| Compound | Space group | System | Method | Remark | Result | observed |
|---|---|---|---|---|---|---|
| SnSi$_{5}$ | No. 119 | - | DFT-PBEsol | - | polycrystalline shear modulus in the Voigt-Reuss-Hill approximation 50.34 GPa; isotropic Young's modulus in the Voigt–Reuss–Hill (VRH) scheme 125.2 GPa; second-order elastic constant C$_{11}$ 155.5 GPa; second-order elastic constant C$_{12}$ 33.79 GPa; second-order elastic constant C$_{13}$ 55.46 GPa | - |
| NiCoB | No. 69 | - | PET-OMat-S (machine-learned potential) | - | polycrystalline shear modulus in the Voigt-Reuss-Hill approximation 110.6 GPa; isotropic Young's modulus in the Voigt–Reuss–Hill (VRH) scheme 290.7 GPa; Voigt-Reuss-Hill Poisson ratio ν$_{VRH}$ 0.314; speed of sound (longitudinal, polycrystalline) 7.042 km/s; polycrystalline transverse sound velocity 3.668 km/s; Debye temperature from elastic constants 595.4 K | - |
| MgHgZn2O4 | Pm | - | MACE-MPA-0 (machine-learned potential) | - | polycrystalline shear modulus in the Voigt-Reuss-Hill approximation 29.67 GPa; isotropic Young's modulus in the Voigt–Reuss–Hill (VRH) scheme 81.11 GPa; Voigt-Reuss-Hill Poisson ratio ν$_{VRH}$ 0.367; speed of sound (longitudinal, polycrystalline) 4.715 km/s; polycrystalline transverse sound velocity 2.160 km/s; Debye temperature from elastic constants 302.9 K | - |
| Ga$_{3}$P$_{2}$As | No. 44 | on the lattice of In3P2As | DFT-PBE | doubtful | polycrystalline shear modulus in the Voigt-Reuss-Hill approximation 29.95 GPa; isotropic Young's modulus in the Voigt–Reuss–Hill (VRH) scheme 57.51 GPa; Voigt-Reuss-Hill Poisson ratio ν$_{VRH}$ -0.040; speed of sound (longitudinal, polycrystalline) 4.067 km/s; polycrystalline transverse sound velocity 2.930 km/s; Debye temperature from elastic constants 312.6 K | - |
| Lu4 P1 Sb3 | #221 | - | PBE+D4 | doubtful | polycrystalline shear modulus in the Voigt-Reuss-Hill approximation 49.18 GPa; isotropic Young's modulus in the Voigt–Reuss–Hill (VRH) scheme 120.4 GPa; second-order elastic constant C$_{11}$ 185.2 GPa; second-order elastic constant C$_{12}$ 16.25 GPa; second-order elastic constant C$_{44}$ 33.69 GPa; Voigt-Reuss-Hill Poisson ratio ν$_{VRH}$ 0.224 | - |
| lead metastannate | No. 221 | on the lattice of BaSnO3 | DFT-PBEsol | - | polycrystalline shear modulus in the Voigt-Reuss-Hill approximation 74.51 GPa; isotropic Young's modulus in the Voigt–Reuss–Hill (VRH) scheme 184.7 GPa; second-order elastic constant C$_{11}$ 216.8 GPa; second-order elastic constant C$_{12}$ 68.51 GPa; second-order elastic constant C$_{44}$ 74.74 GPa | - |
| TaRuCoAl | No. 99 | - | MACE-MPA-0 (machine-learned potential) | - | polycrystalline shear modulus in the Voigt-Reuss-Hill approximation 96.38 GPa; isotropic Young's modulus in the Voigt–Reuss–Hill (VRH) scheme 252.7 GPa; second-order elastic constant C$_{11}$ 348.1 GPa; second-order elastic constant C$_{12}$ 175.5 GPa; second-order elastic constant C$_{13}$ 156.1 GPa; second-order elastic constant C$_{33}$ 334.0 GPa | - |
| nickel | No. 139 | - | DFT (LDA) | - | polycrystalline shear modulus in the Voigt-Reuss-Hill approximation 103.6 GPa; isotropic Young's modulus in the Voigt–Reuss–Hill (VRH) scheme 277.6 GPa; maximum spin magnetic moment on a single atom 0.001 μ_B; Voigt-Reuss-Hill Poisson ratio ν$_{VRH}$ 0.340; speed of sound (longitudinal, polycrystalline) 6.594 km/s; polycrystalline transverse sound velocity 3.248 km/s | Ni (Fm-3m): shear modulus 77 GPa (approximate), Young's modulus 207 GPa, longitudinal speed of sound 5480 m/s, transverse speed of sound 3 km/s (polycrystal, 295 K); Ni (fcc, Fm-3m): ordered moment 0.6 μB (for Ni, 0 K, neutron diffraction); Ni (phase not stated): Poisson's ratio 0.31 (298 K, typical handbook value, wrought metal) |